DFT results

In experiments on Ag3PS4 (Pmn21), the optical gap is 2.43 eV (at room temperature, by diffuse reflectance). GW (G₀W₀@PBEsol) gives silver orthothiophosphate (Ag3PS4) [I-42m] a theoretical min. direct gap of 2.148 eV.

r2SCAN predicts that Ta2Ru3Al [P4/mmm] has a near-Fermi-level density of states (DOS, window half-width ≈ 0.2 eV) of 0.767 states/eV per atom, a Drude plasma energy ħω_p averaged over directions of 3.932 eV, an in-plane Drude plasma frequency of 4.705 eV, a Drude ħω_p (c-axis component) of 1.451 eV, a product of resistivity and electron mean free path, averaged over directions of 12.35 10⁻¹⁶ Ω m² and an in-plane ρλ product of 8.849 10⁻¹⁶ Ω m².

PBEsol gives CuPt-ordered InAlP2 [R3m] (at 6 GPa) a lowest Γ-point phonon frequency excluding acoustic modes (imaginary reported as negative) of 60.33 1/cm, a lattice thermal conductivity at 300 K, averaged over x, y and z of 28.50 W m-1 K-1, an in-plane (⊥ c) lattice thermal conductivity at 300 K of 31.45 W m-1 K-1, a c-axis lattice thermal conductivity at 300 K of 22.59 W m-1 K-1 and a Tr(κ_L)/3 at 300 K with zero isotopic mass variance of 28.57 W m-1 K-1.

PBEsol gives BaMoPO6 [P312] (remark: not the ground state) a Hill-averaged shear modulus G_H of 44.15 GPa, a VRH Young's modulus of 117.4 GPa, a C11 of 252.0 GPa, a C12 of 141.1 GPa, a C13 of 55.05 GPa and a C33 of 129.9 GPa.